Simulation summary

| Compound | Space group | Case | Theory | Remark | Result | measured |
|---|---|---|---|---|---|---|
| orthorhombic Ca1 Mo1 N2 | Pmmn | - | DFT (r2SCAN) | - | calculated energy band gap 0.0 eV | - |
| monoclinic Pb1 Rb2 Se4 Sn2 | C2/m | - | SG4 | doubtful: it includes the strain energy of another functional's geometry | formation energy -0.7 eV per atom | - |
| trigonal Bi2 Pr1 Zn3 | P3̄m1 | +3.6% biaxial strain parallel to (0001), zero out-of-plane strain | DFT (r2SCAN) | - | net spin moment 0.4 μ_B/atom | - |
| tetragonal Al2 Ba2 O5 | P4/mmm | - | vdW-DF2 | - | volume 14 Å^3/atom | - |
| trigonal ordered ZnS₀.₅Se₀.₂₅Te₀.₂₅ | P3m1 | - | hybrid DFT (HSE06) | - | calculated E_g^dir 1.401 eV | - |
| triclinic C₁₄H₁₄Cl₂N₂OHg | P1̄ | at the lattice parameters of C₁₄H₁₄Cl₂N₂OZn | HSE06+D3 | - | mean NN distance 1.250 Å; average nearest-neighbor distance at the 4-coordinate Hg site 2.390 Å | - |
| rhombohedral Pb1 S4 Te2 Zn5 | R3 | - | r²SCAN0 | - | onset energy of strong light absorption (abs. coeff. 10/μm) 4.372 eV; R at 589 nm 17.94 %; 589 nm refractive index 2.470; optical extinction coefficient at a wavelength of 589 nm 0.000; 193 nm refractive index 2.849; optical extinction coefficient at a wavelength of 193 nm 2.089 | - |
| tetragonal Ag3 La1 Zr2 | P4/mmm | - | BEEF-vdW | without LO-TO splitting | highest-frequency Γ mode without LO–TO splitting 149 cm⁻¹ | - |
| Pb4Cd2O4BrCl3 | P1 | -0.75% biaxial strain in the (010) plane | rVV10 | - | calculated E_g^dir 2.385 eV | - |
| monoclinic N4 Ti1 W1 Zr2 | C2/m | ε_biax = -1% in the (100) plane | DFT (r2SCAN) | - | mean density of states in a window of roughly ±0.2 eV centred on E_F 0.287 states/eV per atom; strain energy 3.461 meV atom⁻¹; mean in-plane normal stress in the tension-positive convention -4.814 GPa | - |
| Cu2SnSeS2 | Cc | - | DFT (PBEsol) | - | formation energy -0.3 eV per atom | - |
| monoclinic Ni2 O7 P1 V1 | Cm | parallel spins | DFT (PBEsol) | - | a 6.209 Å; b 8.282 Å; cell length c 4.723 Å; mass per unit volume 4.349 g cm⁻³; mean NN distance 1.683 Å | - |
| monoclinic Au1 F6 Ga1 Na2 | C2/m | - | DFT (r2SCAN) | - | CBM effective mass 0.87 m_0 | - |
| trigonal Mn1 O6 Sr1 W1 | P312 | - | DFT (r2SCAN) | - | max. atomic spin moment m_s 2.645 μB; atomic orbital magnetic moment (most magnetic element) -0.019 μB | - |
| tetragonal Co3 Ge2 Nb1 | P4/mmm | - | DFT (PBEsol) | - | volume 12 Å^3/atom | - |
| Sc2IrAgAl4 | Amm2 | -1.5% biaxial strain in the (010) plane, other dimensions held | DFT (PBEsol) | - | mean density of states in a window of roughly ±0.2 eV centred on E_F 0.456 states/eV per atom; strain energy 6.502 meV atom⁻¹; mean in-plane normal stress in the tension-positive convention -4.024 GPa | - |
| rhombohedral Br3 Fe1 | R3̄ | under an applied pressure of 2 GPa | mBEEF | - | max. atomic spin moment m_s 3.886 μB | Br3 Fe1 (R-3) at ambient pressure: ordered moment = 4.9 μB (single crystal, for Fe, 4.8 K, single-crystal neutron diffraction) |
| monoclinic Cu2 Si2 Zn1 | C2/m | ε_biax = +2% in the (001) plane | DFT (PBEsol) | - | mean density of states in a window of roughly ±0.2 eV centred on E_F 0.309 states/eV per atom; mean in-plane normal stress in the tension-positive convention 2.790 GPa | - |
| cubic Al1 Mn6 Ni1 | Pm3̄ | - | PET-OMat-S (machine-learned potential) | - | Hill-averaged shear modulus G_H 97.33 GPa; Hill Young's modulus E_H 244.5 GPa; C11 344.4 GPa; C12 78.16 GPa; C44 78.78 GPa; polycrystalline Poisson's ratio ν (Hill average) 0.256 | - |
| triclinic C₂H₉N₅O₇ | P1̄ | - | rVV10 | - | formation energy -0.3 eV per atom | - |
| orthorhombic Ge1 In2 S1 | Pmm2 | - | DFT (r2SCAN) | - | energy relative to the ordered I4̄2d structure 21.08 meV atom⁻¹ | - |
| MgRhF6 | R-3 | - | DFT (r2SCAN) | - | a 4.965 Å; cell length c 13.55 Å; mass per unit volume 4.153 g cm⁻³; mean NN distance 1.926 Å | - |
| cubic Co1 Fe1 Ta1 Ti1 | F4̄3m | -3% biaxial strain parallel to (001), zero out-of-plane strain | DFT (r2SCAN) | - | net spin moment 0.5 μ_B/atom | - |
| monoclinic C₁₈H₁₄N₂S₄ | P2₁/c | ε_biax = -1% in the (100) plane | PET-OMAD-S+D3(BJ) (machine-learned potential) | - | volume 10 Å^3/atom | unstrained C18H14N2S4 (P21/c): volume = 11.28 Å³/atom (295 K, diffraction) |